Calculated properties

According to r2SCAN+rVV10, Na6SrTh6F30 [R-3, No. 148] has a crystallographic density Dx of 6.03 g/cm3, a decomposition energy (negative if stable) of 33 meV per atom and a cohesive energy per atom of 5.69 eV per atom.

According to r2SCAN+U, α-MnMoO4 has a volume of 14.4 A^3/atom. Experiment gives MnMoO4 (C2/m) a volume of 14.23 Å³/atom (diffraction).

At the DFT-r2SCAN level, the V3GaSi5 (0001) surface [P3_121, No. 152] shows a work function φ of 4.16 eV.

At the PBEsol+U+V (U and V by linear response) level, TiV(PO4)3 [R-3] (element: V) shows a maximum local magnetic moment (PBEsol+U+V) of 0.00 Bohr magnetons.

According to DFT-HSE06, TeSO6 [C2/m, No. 12] has a computed band gap of 2.43 eV.

At the DFT-r2SCAN level, ZrMnAl [Cmcm] shows a root-mean-square band velocity at EF of 1.76 10⁵ m/s, a Drude plasma frequency for E ∥ a of 1.20 eV, an ωp,b of 1.63 eV and a plasma energy along the c direction of 1.62 eV.

According to DFT-r2SCAN, CaGaN [P4/nmm, No. 129] has a ΔHf of -0.86 eV per atom.

According to r2SCAN+rVV10, the (331) surface of Rh2ZnIn [Fm-3m] has a work function φ of 4.63 eV.

According to DFT-r2SCAN, KYPd6Se8 [Pm-3, No. 200] has a magnetization M of 0.00 μB/atom.

According to DD-r2SCANH with spin-orbit coupling, Ta3O7Br [Cmcm] has a computed band gap of 3.45 eV.

According to DFT-r2SCAN, Hf2Zr2NbC4N [C2/m, No. 12] has a B0 of 260 GPa.

At the DFT-r2SCAN level, Sc3Hf2Sn3 [Pnma, No. 62] shows a magnetization M of 0.00 μB/atom.

According to DFT-HSE06, GaAl4As3P2 [Cmc21] has a magnetization M of 0.00 μB/atom.

According to r2SCAN+rVV10, the (0001) surface of CuInZrSe2S [P-3m1] (another cut) has a work function φ of 3.60 eV.

At the DFT-r2SCAN level, KAcO2 [R-3m, No. 166] shows a modulus of rigidity of 33 GPa and a Young's modulus E of 84 GPa.

According to DFT-r2SCAN, the Ti2FeCo3Ga2 (100) surface [Pn-3m, No. 224] has a surface energy γ of 2.48 J/m².

At the DFT-r2SCAN level, Ni3Ga2GeSi3 [Cm, No. 8] shows a B0 of 148 GPa.

According to DFT-r2SCAN, the (11-21) surface of TlScTeO6 [P321] (remark: may be polar) has a surface energy γ of 1.14 J/m².

At the DFT-r2SCAN level, GaTi36O18 [P3m1] shows a volume of 12.3 A^3/atom.

At the DD-r2SCANH with spin-orbit coupling level, AlGeTe [R-3m, No. 166] shows a computed band gap of 1.29 eV.

At the DFT-HSE06 level, Ag2ZnBe3Al2Te8 [P1, No. 1] shows a computed band gap of 2.36 eV.

According to DFT-PBEsol, Ba2OsO6 [Fm-3m, No. 225] has a magnetization M of 0.00 μB/atom.

According to DFT-HSE06, InGeO2N [C2/m, No. 12] has a magnetization M of 0.00 μB/atom.

According to DFT-r2SCAN, Ti4Os5Ge [P2_1/m, No. 11] has a volume of 14.4 A^3/atom.